Computed values

Zr3WIn2C2 (P3m1); r2SCAN+SOC; V/N 17.3 Å3/atom
GaMg$_{2}$Ge (C2, No. 5); BEEF-vdW; V/N 20.5 Å3/atom
In2Ga2As3Sb (P3m1); GGA-PBEsol; V/N 26.9 Å3/atom
In$_{3}$P$_{2}$Sb (I-4m2, No. 119), pressure: 3 GPa; PET-OMAD-S (machine-learned potential); V/N 26.9 Å3/atom
BiPtBaO$_{6}$ (P312, No. 149), +1% [11-20] uniaxial strain; HSE06 (remark: doubtful: the cells may differ in a second way, such as a distortion that only some of them made, so their differences needn't come from the stated change); V/N 16.3 Å3/atom
LaK$_{2}$CsI$_{6}$ (R3, No. 146); mBEEF; V/N 54.1 Å3/atom
Pd$_{2}$MgCa$_{2}$ (Immm, No. 71); HSE06; V/N 23.1 Å3/atom
ZnBeTe$_{2}$ (R3m, No. 160), (0001)-plane biaxial strain: -1.2%; r²SCAN; V/N 25.2 Å3/atom
Mg2CdZnO4 (P-4m2); r²SCAN; V/N 12.8 Å3/atom
Mg$_{3}$SSe$_{2}$ (Immm, No. 71), (001)-plane biaxial strain: -2%; PET-OMat-S (machine-learned potential); V/N 19.3 Å3/atom
Ba4Tl3InAs4 (Cm); GGA-PBEsol; V/N 32.6 Å3/atom
Mg$_{2}$Cd$_{2}$S$_{3}$Se (Pmm2, No. 25); HISS+SOC; V/N 24.6 Å3/atom
Mg4SSe2Te (R3m); HISS+SOC; V/N 26.9 Å3/atom
CaAg3Ga2 (Cmmm); r²SCAN; V/N 19.5 Å3/atom
Ir$_{3}$Rb$_{2}$CsS$_{6}$ (Cm, No. 8); r²SCAN; V/N 21.7 Å3/atom
Y$_{6}$Ge$_{2}$TeSe$_{3}$ (C2, No. 5); SevenNet-l3i5 (machine-learned potential); V/N 25.8 Å3/atom
Ga$_{4}$In$_{2}$PAs$_{5}$ (P3m1, No. 156); vdW-DF3-opt2; V/N 24.4 Å3/atom
NiFe$_{3}$Ti$_{8}$ (P422, No. 89); mBEEF; V/N 14.7 Å3/atom
coloradoite (HgTe); r²SCAN; V/N 35.5 Å3/atom; vs expt.: volume 33.50 Å³/atom (diffraction)
ZnNa$_{2}$O$_{2}$ (R-3m, No. 166); r²SCAN (remark: doubtful: two programs disagree under PBEsol); V/N 14.8 Å3/atom
ZnHg$_{3}$S$_{2}$Te$_{2}$ (Pmm2, No. 25); optB88-vdW; V/N 29.8 Å3/atom
Mg$_{2}$Si (Fm-3m, No. 225), (111)-plane biaxial strain: +1%; r2SCAN0; V/N 21.3 Å3/atom; vs expt.: unstrained Mg2Si (Fm-3m): volume 21.34 Å³/atom (diffraction)
Mg$_{2}$SO (Cmmm, No. 65); LDA; V/N 16.8 Å3/atom
Ti$_{4}$C$_{2}$SbAs (P-6m2, No. 187); GGA-PBEsol; V/N 13.7 Å3/atom